First-principles data

- YSe (P6<sub>3</sub>/mmc): r2SCAN volume per atom 24 Å³ per atom; vs experiment: YSe (Fm-3m): volume = 23.76 Å³/atom (diffraction)